Simulation summary

Crystal	Symmetry	System	Method	Remark	Result	experiment
Ca4Fe	No. 221	-	HISS	doubtful: the run may have ended in a false, metastable or unconverged electronic or spin state	lowest optical phonon at the zone centre (negative if imaginary) -27.76 cm⁻¹	-
Y2ZrP3	No. 139	+1% equibiaxial strain in (001)	HSE06	-	volume 21 Å³ per atom	-
Hf3Si5C8	P3m1	on the lattice of Ti3Si5C8	HISS	-	computed smallest direct gap 1.581 eV	-
CdZn5S3Se3	P3m1	-	PET-OMat-S (machine-learned potential)	without LO-TO splitting	top optical phonon 317 cm⁻¹	-
SrAgNiZn	No. 160	-	r2SCAN	-	energy of formation -0.1 eV per atom	-
Rh3PdGa2	No. 10	-	SevenNet-l3i5 (machine-learned potential)	-	volume 14 Å³ per atom	-
TiTaAlC	No. 164	-	HSE06	doubtful: it includes the strain energy of another functional's geometry	energy relative to the P63mc structure 25.78 meV/atom	-
Be3ZnSe4	No. 215	-	GFN1-xTB (tight binding)	-	volume 19 Å³ per atom	-
FeCo4Zn3	No. 123	-	PBEsol	-	bulk modulus 191 GPa	-
La2NiPdMn2Ge4	No. 21	-	PBEsol	-	density of states within about 0.4 eV of the Fermi level 0.649 states/eV per atom; spin polarisation near the Fermi level -1.79 %; shear modulus (Hill average) 52.14 GPa; Young's modulus (Hill average) 134.6 GPa; highest zone-centre vibration of the computed cell 256.1 cm⁻¹; largest spin moment on one atom 3.185 μB	-
Fe8Co2GaSn	No. 139	-	TM	-	net moment 1.9 μB per atom	-
Cu2AgVTe4	No. 111	-	r2SCAN	-	transverse speed of sound in a polycrystal 1.596 km/s; elastic Debye temperature 174.4 K	-
GaB2N2P	I-4m2	-	PBEsol	-	energy of formation -0.4 eV per atom	-
BaCu3O4	No. 65	uniaxial [001] strain of +4.5%	BEEF-vdW	-	volume 16 Å³ per atom	unstrained BaCu3O4 (Cmmm): volume 14.97 Å³/atom (diffraction)
Pt3Pd6Tl2Cd	No. 12	-	WC	-	density of states within about 0.4 eV of the Fermi level 0.839 states/eV per atom	-
Pd2InSn	No. 123	-	r2SCAN	doubtful	mean Fermi velocity 8.571 10⁵ m/s	-
TaNiCu	No. 187	-	PBEsol	-	lowest optical phonon at the zone centre (negative if imaginary) 97.67 cm⁻¹; resistivity from phonons at 300 K (in the basal plane) 26.46 μΩ cm; resistivity from phonons at 300 K (along c) 21.35 μΩ cm; electron-phonon coupling constant λ 0.675; electrons' mean free path at 300 K 3.632 nm	-
Ba2TaSnO6	No. 123	P = 12 GPa	HSE06	-	computed band gap 0.0 eV	-
Zr4CN3	No. 221	-	LDA	-	volume 12 Å³ per atom	-
In3Al2As4Sb	Imm2	-	r2SCAN+D3(BJ)	-	mean electron mass 0.07 electron masses	-
Zr3Au2In	P4/mmm	-	r2SCAN	-	density of states within about 0.2 eV of the Fermi level 0.850 states/eV per atom; Drude plasma energy (mean over directions) 5.063 eV; Drude plasma energy (in the basal plane) 5.359 eV; Drude plasma energy (along c) 4.411 eV; resistivity times mean free path, ρλ (mean over directions) 10.21 10⁻¹⁶ Ω m²; resistivity times mean free path, ρλ (in the basal plane) 8.791 10⁻¹⁶ Ω m²	-
KHO	No. 4	-	DD-RSH-CAM	-	computed band gap 8.6 eV	-
Zr3SnO8	P-43m	-	rigid-ion Morse (force field)	without LO-TO splitting	top optical phonon 895 cm⁻¹	-
stannite Cu2ZnGeSe4	-	+2% equibiaxial strain in (001)	SOGGA	without LO-TO splitting	top optical phonon 257 cm⁻¹	-